Simulation summary

compound; space group; system; functional; remark; result; measured
ilmenite NiTiO3; -; r2SCAN+U relaxed structure; G0W0@HSE06; -; calculated energy band gap 4.9 eV; -
Rb4Ge(P2Se6)2; Pca2_1; -; DFT-LDA; -; volume 27 A^3/atom; volume = 30.18 Å³/atom (293 K, diffraction)
ε-FeSi; P2_13; -; OFR2; without LO-TO splitting; ω_max(Γ) 483 cm-1; highest zone-centre phonon = 436 cm⁻¹ (cubic B20, Raman scattering)
double perovskite Ba2MgWO6; Fm-3m; -; revPBE; the highest polar mode's; frequency of the q = 0 transverse optical mode 554 cm-1; -